Calculations on monoclinic Zn2SnCs2Te4 (space group C2/m) with PET-MAD-S 1.6 (machine-learned potential) yield a V/N of 36.2 Å^3/atom.
Calculations on tetragonal SnZnSb2 (space group I-42d) with PBEsol yield a cell length a of 6.277 angstrom, a c-axis lattice parameter of 12.62 angstrom, a density ρ of 5.713 g/cm^3, an average distance from each atom to its closest neighbor of 2.676 angstrom and a mean separation ⟨d⟩ between zinc and its 4 closest neighbors of 2.625 angstrom. In experiments on it, a = 6.284, c = 12.556 Å (295 K, powder XRD) and the density is 5.752 g/cm³ (chalcopyrite, X-ray).
With HISS, we obtain for the (010) surface of CdZnS2 (space group Cm) (5.9 Å film) an electron affinity of 3.41 eV.
With r2SCAN+rVV10, we obtain for the neutral Ni vacancy (V_{Ni}) (site 1 of 4) in monoclinic Ni7Sc3P4 (space group C2/m) (28-atom host supercell) a density of states within about 0.4 eV of the Fermi energy of 0.573 states/eV per atom.
Calculations on the (111) surface of RhIn2 (space group Fm-3m) (14.5 Å film) with LDA yield a WF of 4.34 eV.
Calculations on rhombohedral Ga2In5P7 (space group R3m) with HSE12 yield a calculated widest gap in the density of states around EF of 1.683 eV and a calculated HOMO-LUMO energy gap ΔEHL of 1.683 eV.
With r2SCAN+rVV10, we obtain for the neutral N interstitial (N_{i}) in hexagonal VTi3C2 (space group P63/mmc) (48-atom supercell, elemental reference states) (remark: doubtful: the cells may differ in a second way, such as a distortion that only some of them made, so their differences needn't come from the stated change) an E_f of -4.54 eV.
With PBEsol, we obtain for the (110) surface of tetragonal CuNiRu2 (space group P4/mmm) (5.4 Å thin film) a WF of 4.96 eV.
Calculations on tetragonal CaKRbH4 (space group I4mm) with SCAN+rVV10 yield a calculated widest gap in the density of states around EF of 3.781 eV and a calculated HOMO-LUMO energy gap ΔEHL of 3.781 eV.
Calculations on the neutral Sb vacancy (V_{Sb}) in tetragonal Sn3AuSb2 (space group I4/mmm) (30-atom host supercell) with r2SCAN yield a density of states within about 0.4 eV of the Fermi energy of 0.432 states/eV per atom.
With PBEsol, we obtain for Sn substituting for Tl in AuTlS2 (space group P4/mbm) (1 in 8) a substitution energy of 0.50 eV.
Calculations on tetragonal LiRbSe (space group P4/nmm) with PBEsol yield a formation energy from the elements of -1.20 eV/atom.
Calculations on the neutral Sn vacancy (V_{Sn}) in orthorhombic SnCa3F2 (space group Cmcm) (24-atom host supercell) with LDA (remark: doubtful) yield a net μ_spin per cell of 0.138 μ_B and a maximum atom-resolved spin moment of 0.021 μ_B.
Calculations on Ta substituting for Hf in Mg2HfTiN4 (space group P2/m) (1 in 4) with PBEsol yield a calculated widest gap in the density of states around EF of 0.538 eV and a calculated HOMO-LUMO energy gap ΔEHL of 0.000 eV.
With HSEsol, we obtain for the (0001) surface of hexagonal Pt3Mn (space group P63/mmc) (9.0 Å thin film) a density of states within about 0.2 eV of the Fermi energy of 0.522 states/eV per atom, a near-EF spin polarization of -8.46 % and a maximum atom-resolved spin moment of 4.431 μ_B.
With vdW-DF, we obtain for a slab cut parallel to the (001) plane of Cu4Pt2La3 (t_film ≈ 8 Å, surface ∥ parent {10-11}_hex, Ni replacing the outermost Cu) a WF of 2.57 eV.